## cubic rhenium trioxide, under uniaxial strain of +1.5% in the [111] direction
r²SCAN+D3(BJ)-ATM results
average volume per atom: 13.2 Å^3/atom
expt.: unstrained ReO3 (Pm-3m): volume = 13.02 Å³/atom (diffraction)

## ordered HgSe0.2Te0.8 (I-4m2)
PBEsol results
average volume per atom: 33.3 Å^3/atom

## NbPt2 (Fd-3m)
r2SCAN results
average volume per atom: 16.5 Å^3/atom
expt.: NbPt2 (Immm): volume = 15.60 Å³/atom (diffraction)

## AlCoMnTa (F-43m), under 3 GPa pressure
PET-OMat-S+D3(BJ) (machine-learned potential) results
average volume per atom: 12.5 Å^3/atom

## AgAuO2 (Pmmm)
MACE-MPA-0 (machine-learned potential) results
average volume per atom: 15.3 Å^3/atom

## Ag2AlAu2 (C2/m)
PET-OMAD-S (machine-learned potential) results
average volume per atom: 16.4 Å^3/atom

## NiRhW6 (Pm-3)
r2SCAN results
average volume per atom: 15.0 Å^3/atom

## rubidium orthoarsenate (Rb3AsO4) (P6_3)
HSE06 results
average volume per atom: 26.9 Å^3/atom

## Sr2AuSb (Fm-3m)
PET-OMAD-S (machine-learned potential) results
average volume per atom: 29.1 Å^3/atom

## Mg2GeSi (Amm2)
PET-OMat-S (machine-learned potential) results
average volume per atom: 19.7 Å^3/atom

## LaNbO8Si2 (I-4m2)
r2SCAN results
average volume per atom: 11.9 Å^3/atom

## manganese(II) sulfide (MnS) (I-4m2)
B3LYP results
average volume per atom: 22.8 Å^3/atom
expt.: MnS (F-43m): volume = 21.95 Å³/atom (diffraction)

## Br6InRb2Sc (R-3)
r²SCAN+D3(BJ)-ATM+SOC results
average volume per atom: 35.8 Å^3/atom

## Hg6SSe4Te (P3m1)
vdW-DF-C09 results
average volume per atom: 28.7 Å^3/atom

## BiSbSeTe2 (P2/m), under uniaxial strain of -0.75% in the [010] direction
HSE06+D3(BJ) results
average volume per atom: 29.5 Å^3/atom

## ordered W0.75Mo0.25 (Ama2)
PBEsol results
average volume per atom: 15.8 Å^3/atom